Calculated properties

CuHg₂AlS₄ [#82] by PBEsol => volume 21.4 Å³/atom
Ca₂Mn₂Ge₂C [#12] by HSE12s (remark: doubtful) => volume 20.0 Å³/atom
rutile vanadium dioxide by r2SCAN => density of states within about 0.4 eV of the Fermi level 0.463 states/eV per atom, spin polarisation near the Fermi level 99.58 %, largest spin moment on one atom 0.960 μB
Zr₂N [#141] by rev-vdW-DF2 => volume 16.3 Å³/atom
magnesium dititanate [#63] by r2SCAN => lowest optical phonon at the zone centre (negative if imaginary) 86.64 cm⁻¹
TaMo2C [P63/mmc] by SCAN => density of states within about 0.2 eV of the Fermi level 0.711 states/eV per atom
ordered Cd₀.₇₅Hg₀.₂₅Pt [#139] by r2SCAN+SOC => volume 17.1 Å³/atom
MgInGa₄S₈ [#216], -1% uniaxial strain along [111] by r2SCAN => lowest optical phonon at the zone centre (negative if imaginary) 69.34 cm⁻¹
MgGaTlSe₂Te₂ [#5] by r2SCAN+rVV10 => volume 30.2 Å³/atom
CdHg4Se3Te2 [Imm2], -0.8% biaxial strain in the (001) plane by r2SCAN => lowest optical phonon at the zone centre (negative if imaginary) 11.86 cm⁻¹
ordered Ga₀.₅In₀.₅As₀.₅Sb₀.₅ [#156] by LAK (remark: doubtful: it includes the strain energy of another functional's geometry) => energy of formation -0.33 eV/atom
BiSbSTe₂ [#8] by r2SCAN+D3(BJ) => lowest optical phonon at the zone centre (negative if imaginary) -28.52 cm⁻¹
Ni2Ga2Al [P-3m1] by PBEsol+DMFT => largest lasting moment of a d shell in the paramagnet 0.000 μB, largest instantaneous moment of a d shell 0.953 μB, mass enhancement of the quasiparticles 1.123
In₂AlNAs₂ [#119], -0.5% biaxial strain in the (001) plane by PET-OMat-S (machine-learned potential) => volume 22.4 Å³/atom
MoIr₃Al₂ [#123] by optPBE-vdW => density of states within about 0.4 eV of the Fermi level 0.359 states/eV per atom
ordered Zn₀.₂Hg₀.₈S₀.₈Te₀.₂ [#82] by LC-ωPBE => theoretical band gap 5.35 eV
Ti₂RuZn [#123] by PET-OMAD-S (machine-learned potential) => bulk modulus 152 GPa
ZrV₂C₂ [#71], on the lattice of ZrTa2C2 by HSE06 => theoretical band gap 0.00 eV
Pd₂CuSn₄ [#166], at 4 GPa by PET-OMAD-S (machine-learned potential) => lowest optical phonon at the zone centre (negative if imaginary) 62.26 cm⁻¹
skippenite (Bi₂Se₂Te) [#166] by DD-r2SCANH => theoretical smallest direct gap 1.214 eV; vs expt.: Bi2Se2Te (alloy, R-3m): band gap = 0.25 eV (ARPES at 10-80 K)
HfRh₂Ga [#139] by PET-MAD-S 1.6 (machine-learned potential) => highest zone-centre vibration of the computed cell 199.0 cm⁻¹
LuFClI [#160] by HSE06+D3(BJ) => theoretical smallest direct gap 3.963 eV, shear modulus (Hill average) 18.16 GPa, Young's modulus (Hill average) 46.86 GPa, elastic constant C11 109.8 GPa, elastic constant C12 52.93 GPa, elastic constant C13 10.56 GPa
MgHg2SeTe2 [P3m1] by PBEsol => elastic constant C44 10.36 GPa, Poisson's ratio (Hill average) 0.365, longitudinal speed of sound in a polycrystal 2.993 km/s, transverse speed of sound in a polycrystal 1.381 km/s, elastic Debye temperature 145.6 K
hexagonal zinc telluride [#186], at 1 GPa by r2SCAN => volume 28.0 Å³/atom; vs expt.: ZnTe (P63mc) at ambient pressure: volume = 27.59 Å³/atom (diffraction)